1. AlB3N4 [P-4m2, No. 115], -0.75% (100) biaxial strain: r2SCAN theoretical smallest valence-to-conduction band gap at the same k-point 3.923 eV
2. LiZnP [F-43m]: HSE06 theoretical smallest valence-to-conduction band gap at the same k-point 2.603 eV
3. cubic barium fluoride: HSE06@PBE theoretical smallest valence-to-conduction band gap at the same k-point 8.987 eV; vs experiment: smallest direct gap = 11.0 eV (fluorite, single crystal, Γ15-Γ1 interband transition, above exciton peak, reflection spectra)
4. 3C-gallium phosphide, -2.4% (001) biaxial strain: SCAN theoretical smallest valence-to-conduction band gap at the same k-point 2.345 eV; vs experiment: unstrained GaP (F-43m): smallest direct gap = 2.88 eV (0 K, optical absorption)
5. cubic barium stannate, 20 GPa: HSE06@PBE theoretical smallest valence-to-conduction band gap at the same k-point 4.449 eV; vs experiment: BaSnO3 (cubic perovskite, Pm-3m) at ambient pressure: smallest direct gap = 3.1 eV (single crystal, optical transmission)
6. fluorite cadmium fluoride [Fm-3m, No. 225]: LDA theoretical smallest valence-to-conduction band gap at the same k-point 3.354 eV; vs experiment: smallest direct gap = 8.7 eV
7. potassium tantalate [Pm-3m, No. 221], biaxially strained by +1.5% in the (001) plane, cell otherwise fixed: LDA theoretical smallest valence-to-conduction band gap at the same k-point 2.625 eV; vs experiment: unstrained KTaO3 (Pm-3m): smallest direct gap = 4.15 eV (295 K, spectroscopic ellipsometry)
8. MgZnTe2 (magnesium zinc telluride) [P3m1, No. 156]: PBE theoretical smallest valence-to-conduction band gap at the same k-point 1.353 eV
9. 3C-silicon carbide [F-43m, No. 216], uniaxially strained by +2% along [110]: PBE0 theoretical smallest valence-to-conduction band gap at the same k-point 6.312 eV; vs experiment: unstrained SiC (3C, F-43m): smallest direct gap = 6.0 eV (298 K)
10. cubic zinc sulfide, +3% (001) biaxial strain: HSE06@PBE theoretical smallest valence-to-conduction band gap at the same k-point 3.125 eV; vs experiment: unstrained ZnS (zincblende, F-43m): band gap = 3.54 eV (300 K, direct)
11. Si2P2O [Cmc2_1, No. 36]: WC theoretical smallest valence-to-conduction band gap at the same k-point 1.474 eV
12. InGaN2 (indium gallium nitride) [R-3m, No. 166], uniaxially strained by +3% along [0001]: PBE theoretical smallest valence-to-conduction band gap at the same k-point 0.562 eV; vs experiment: In0.5Ga0.5N (alloy, wurtzite, P63mc): band gap = 1.75 eV (film, 295 K, optical absorption)
13. NaTaN2 (sodium tantalum nitride) [R-3m, No. 166], -0.8% (11-20) biaxial strain: r2SCAN theoretical smallest valence-to-conduction band gap at the same k-point 2.127 eV
14. 2H-SnS2 [P-3m1], -1% biaxial strain in the (0001) plane: PBEsol+D3(BJ) theoretical smallest valence-to-conduction band gap at the same k-point 1.746 eV; vs experiment: unstrained SnS2 (P-3m1): smallest direct gap = 2.88 eV (optical measurement)
15. InAlN2 (indium aluminum nitride) [R-3m, No. 166]: r2SCAN theoretical smallest valence-to-conduction band gap at the same k-point 2.915 eV; vs experiment: Al0.5In0.5N (alloy, wurtzite, P63mc): optical gap = 2.56 eV (film, sputtered on sapphire, degenerate n-type 10^20-10^21 cm-3, Burstein-Moss shifted)
16. Al3NP2 [Imm2, No. 44]: PBE theoretical smallest valence-to-conduction band gap at the same k-point 0.347 eV
17. perovskite potassium magnesium fluoride, 3 GPa: HSE06@PBE theoretical smallest valence-to-conduction band gap at the same k-point 10.14 eV
18. cubic boron arsenide: PBE0@PBE theoretical smallest valence-to-conduction band gap at the same k-point 4.757 eV; vs experiment: smallest direct gap = 4.12 eV (298 K, ellipsometry)
19. zinc-blende boron nitride: rev-vdW-DF2 theoretical smallest valence-to-conduction band gap at the same k-point 8.814 eV; vs experiment: BN (hexagonal (h-BN), P63/mmc): smallest direct gap = 6.45 eV (film, doped, 300 K, photocurrent excitation spectroscopy)
20. B2PSb [R3m, No. 160], +2% (0001) biaxial strain: GW (G0W0@PBE) theoretical smallest valence-to-conduction band gap at the same k-point 1.877 eV
21. ScAl2N3 (scandium aluminum nitride) [P3m1, No. 156], uniaxially strained by +3% along [0001]: PBE theoretical smallest valence-to-conduction band gap at the same k-point 3.057 eV
22. cubic gallium arsenide, uniaxially strained by -1.5% along [110]: PBE (remark: doubtful: the gap is so narrow that the bands may be crossed or inverted) theoretical smallest valence-to-conduction band gap at the same k-point 0.132 eV; vs experiment: unstrained GaAs (F-43m): band gap = 1.43 eV (bulk)
23. antifluorite sodium sulfide [Fm-3m, No. 225], -1% (001) biaxial strain: GW (G0W0@PBEsol) theoretical smallest valence-to-conduction band gap at the same k-point 4.268 eV
24. ZnTe [F-43m], at 3 GPa: MS2 theoretical smallest valence-to-conduction band gap at the same k-point 1.847 eV; vs experiment: ZnTe (F-43m) at ambient pressure: band gap = 2.3 eV (bulk)